nickel titanium sulfide Ni$_2$TiS$_4$ [P4$_1$22, no. 91] by a learned potential, on a structure that the potential relaxed and DFT didn't → volume of the MLFF-optimized structure without DFT optimization 16.16 A^3/atom, E$_f$ (MLIP energy and geometry, not DFT-relaxed) -0.825 eV/atom, MLIP energy above competing phases (MLIP-relaxed structure, no DFT relaxation) 48 meV per atom
BiPO4 [Pnma] by DFT-r2SCAN → cell volume per atom 13.0 A^3/atom [measured: BiPO4 (P21/m): volume = 13.44 Å³/atom (diffraction)]
BiLaSbO$_6$ [P$\bar{3}$1c, no. 163] by r2SCAN+rVV10 → cell volume per atom 15.1 A^3/atom
intermetallic MgPt$_7$ [Fm$\bar{3}$m, no. 225] by DFT-r2SCAN → rigidity modulus 72 GPa, E-modulus 196 GPa
nickel zinc phosphide NiZnP$_2$ [Cmcm, no. 63] by DFT-r2SCAN → cell volume per atom 16.6 A^3/atom
copper vanadium sulfide Cu$_3$VS$_3$ [P4$_2$/mnm, no. 136] by r2SCAN+rVV10 → cell volume per atom 16.6 A^3/atom
Ge3As6S [C2/m] by r2SCAN+rVV10 → calculated density 4.90 g/cc, decomposition energy ΔE$_d$ (compound minus competing phases) 23 meV per atom, cohesive energy 3.45 eV/atom, density of states at the Fermi level 0.00 per eV per atom
Ti2TcO6 [Pnnm], (100) surface by DFT-r2SCAN → E$_{surf}$ 1.24 J/m^2
NaAuNb4Br4F24 [P-1] by rev-vdW-DF2 → formation enthalpy -2.55 eV/atom
Rb2(NH2)Cl [Cmcm] by r2SCAN+rVV10 → magnetic moment 0.00 Bohr magnetons per atom
FeRhO$_6$S [P$\bar{1}$, no. 2] by r2SCAN+U+rVV10 → theoretical bandgap energy 0.00 eV
RuCa$_2$SbO$_7$ [Imma, no. 74] by DFT-HSE06 → theoretical bandgap energy 2.28 eV